Computed values

[r²SCAN] TaWSi4 [C2/m, monoclinic], point defect Nb_W, with 16.7% niobium: unit-cell parameter a = 8.629 Å, lattice constant b = 3.243 Å, c = 6.505 Å, average distance from the impurity site to the 10 nearest atoms = 2.659 Å, per-atom volume change ΔV/V0 = 0.711 %
[r²SCAN] ordered Zr0.5Ti0.5Si [Pmn2_1, orthorhombic]: unit-cell parameter a = 3.714 Å, lattice constant b = 6.754 Å, c = 5.173 Å
[r²SCAN] ordered Si0.5Ge0.5 [P-6m2, hexagonal], point defect P_Ge, with 12.5% phosphorus: unit-cell parameter a = 3.893 Å, c = 6.382 Å, average distance from the impurity site to the 4 nearest atoms = 2.377 Å, per-atom volume change ΔV/V0 = -1.464 %
[GGA-PBE] MgCdZn2O4 [Pm, monoclinic], point defect Ga_Zn (site 2 of 2), site fraction 1/8: unit-cell parameter a = 5.446 Å, lattice constant b = 3.354 Å, c = 5.894 Å, average distance from the impurity site to the 4 nearest atoms = 1.899 Å, per-atom volume change ΔV/V0 = 0.355 %
[GGA-PBEsol] Mn2Co21B6 [Fm-3m, cubic], point defect Pd_Co (12-fold site), site fraction 1/21: unit-cell parameter a = 10.32 Å, average distance from the impurity site to the 12 nearest atoms = 2.509 Å, per-atom volume change ΔV/V0 = 1.647 %
[GGA-PBEsol] iridium: unit-cell parameter a = 3.831 Å; vs experiment: a = 3.839 Å (293 K)
[GGA-PBEsol] wurtzite indium arsenide [P6_3mc, hexagonal]: unit-cell parameter a = 4.298 Å, c = 7.064 Å, density ρ = 5.576 g/cm^3, mean distance to the closest neighbouring atom = 2.636 Å, average distance from As to its 4 nearest neighbors = 2.638 Å; vs experiment: a = 4.274 Å (wurtzite); InAs (zincblende, F-43m): density 5.667 g/cm³
[r²SCAN] rhombohedral cesium germanium iodide: unit-cell parameter a = 8.460 Å, c = 10.96 Å; vs experiment: a = 8.358, c = 10.61 Å (293 K, diffraction)
[GGA-PBEsol] CsSi [Cmcm]: unit-cell parameter a = 5.584 Å, lattice constant b = 13.37 Å, c = 3.896 Å
[PBE+D3(BJ)] rhombohedral bismuth selenide [R-3m, rhombohedral], point defect Cl_Se (3-fold site), 16.7% Cl-doped, under -1% (0001) epitaxial strain: unit-cell parameter a = 4.104 Å, c = 29.00 Å, average distance from the impurity site to the 3 nearest atoms = 2.903 Å, per-atom volume change ΔV/V0 = 1.329 %
[GGA-PBEsol] WSiC2 [P3m1, trigonal]: unit-cell parameter a = 3.087 Å, c = 5.585 Å, density ρ = 8.498 g/cm^3, mean distance to the closest neighbouring atom = 1.929 Å, min. internuclear distance = 1.876 Å
[GGA-PBE] HfZrSi2O8 [I-4m2, tetragonal], point defect Al_Si (site 1 of 2), with 12.5% aluminum: unit-cell parameter a = 6.676 Å, c = 6.067 Å, average distance from the impurity site to the 4 nearest atoms = 1.758 Å, per-atom volume change ΔV/V0 = 0.911 %
[GGA-PBE] ordered Ga0.5Al0.5N [P3m1, trigonal]: unit-cell parameter a = 3.171 Å, c = 5.143 Å, density ρ = 4.624 g/cm^3, mean distance to the closest neighbouring atom = 1.922 Å, min. internuclear distance = 1.908 Å
[GGA-PBE] antifluorite lithium selenide: unit-cell parameter a = 6.006 Å; vs experiment: a = 6.002 Å (antifluorite)
[GGA-PBEsol] Ba3LaAs2 [C2/m, monoclinic], point defect Cd_As, site fraction 1/10: unit-cell parameter a = 6.854 Å, lattice constant b = 17.50 Å, c = 4.691 Å, average distance from the impurity site to the 9 nearest atoms = 3.505 Å, per-atom volume change ΔV/V0 = 2.149 %
[GGA-PBEsol] umangite (Cu3Se2), point defect Cl_Se, with 12.5% chlorine: unit-cell parameter a = 6.269 Å, c = 4.311 Å, average distance from the impurity site to the 6 nearest atoms = 2.561 Å, per-atom volume change ΔV/V0 = 0.480 %
[PBE+D3(BJ)] ZrMoS4 [P-6m2, hexagonal], point defect Cl_S (next to 3 Zr), site fraction 1/16: unit-cell parameter a = 3.328 Å, c = 12.10 Å, average distance from the impurity site to the 3 nearest atoms = 2.617 Å, per-atom volume change ΔV/V0 = 0.158 %
[r²SCAN] Ga4AlAs5 [Cm], Fe substituting for Ga (site 2 of 4), 1 in 12: unit-cell parameter a = 6.944 Å, lattice constant b = 4.010 Å, c = 16.50 Å, average distance from the impurity site to the 4 nearest atoms = 2.428 Å, per-atom volume change ΔV/V0 = -0.105 %
[r²SCAN] potarite (PdHg) [P4/mmm], Ga substituting for Hg, 1 in 16: unit-cell parameter a = 3.067 Å, c = 3.724 Å, average distance from the impurity site to the 12 nearest atoms = 2.846 Å, per-atom volume change ΔV/V0 = -0.880 %
[GGA-PBEsol] MgZn5O6 [P31m, trigonal], point defect F_O (site 2 of 3), site fraction 1/18: unit-cell parameter a = 5.634 Å, c = 5.242 Å, average distance from the impurity site to the 4 nearest atoms = 2.173 Å, per-atom volume change ΔV/V0 = 1.772 %
[LDA] ScZnAlO4 [R3m, rhombohedral], point defect In_Sc, site fraction 1/4: unit-cell parameter a = 3.199 Å, c = 25.16 Å, average distance from the impurity site to the 6 nearest atoms = 2.158 Å, per-atom volume change ΔV/V0 = 1.160 %
[GGA-PBEsol] half-Heusler LuPtBi: unit-cell parameter a = 6.582 Å; vs experiment: a = 6.586 Å (295 K, powder X-ray diffraction refinement)
[GGA-PBE] θ-Al2Cu, point defect Ga_Al, site fraction 1/16: unit-cell parameter a = 6.069 Å, c = 4.896 Å, average distance from the impurity site to the 15 nearest atoms = 2.964 Å, per-atom volume change ΔV/V0 = 0.282 %
[GGA-PBE] Ti4NbN5 [R-3m, rhombohedral], point defect O_N (site 2 of 3), with 20% oxygen: unit-cell parameter a = 3.017 Å, c = 37.75 Å, average distance from the impurity site to the 6 nearest atoms = 2.214 Å, per-atom volume change ΔV/V0 = 0.895 %
[GGA-PBEsol] VWN2 [Imm2, orthorhombic]: unit-cell parameter a = 2.802 Å, lattice constant b = 5.473 Å, c = 4.833 Å, density ρ = 11.77 g/cm^3, mean distance to the closest neighbouring atom = 2.109 Å, min. internuclear distance = 2.107 Å
[PBE+D3(BJ)] YBr3 [C2/m]: unit-cell parameter a = 7.058 Å, lattice constant b = 12.19 Å, c = 6.789 Å, density ρ = 3.982 g/cm^3, mean distance to the closest neighbouring atom = 2.793 Å, lattice parameter β (conventional cell) = 110.2 deg; vs experiment: YBr3 (FeCl3 type, R-3): density 3.95 g/cm³
[GGA-PBEsol] IrPtSi2 [P2_1/m, monoclinic], point defect Sb_Si (6-fold site), site fraction 1/16: unit-cell parameter a = 5.439 Å, lattice constant b = 3.603 Å, c = 6.041 Å, average distance from the impurity site to the 6 nearest atoms = 2.618 Å, per-atom volume change ΔV/V0 = 2.092 %
[GGA-PBEsol] MnNiF4 [Cmmm, orthorhombic]: unit-cell parameter a = 6.672 Å, lattice constant b = 6.722 Å, c = 3.147 Å
[GGA-PBE] nickel disilicide [R-3m, rhombohedral], point defect Sb_Si, 6.25% Sb-doped, under -2% (111) epitaxial strain: unit-cell parameter a = 3.772 Å, c = 9.951 Å, average distance from the impurity site to the 10 nearest atoms = 2.683 Å, per-atom volume change ΔV/V0 = 3.720 %
[GGA-PBEsol] hexagonal lanthanum oxysulfide: unit-cell parameter a = 4.021 Å, c = 6.879 Å, density ρ = 5.894 g/cm^3, mean distance to the closest neighbouring atom = 2.524 Å, min. internuclear distance = 2.401 Å; vs experiment: a = 4.045 Å (hexagonal), density 5.77 g/cm³
[r²SCAN+D3(BJ)] Hf3Se5S [P31m, trigonal]: unit-cell parameter a = 6.447 Å, c = 6.166 Å, density ρ = 7.201 g/cm^3, mean distance to the closest neighbouring atom = 2.604 Å, mean interlayer distance = 6.166 Å
[GGA-PBE] KPt2Se3 [R-3m], Cu substituting for Pt (6-fold site), 1 in 8: unit-cell parameter a = 7.516 Å, c = 19.66 Å, average distance from the impurity site to the 6 nearest atoms = 2.549 Å, per-atom volume change ΔV/V0 = -0.603 %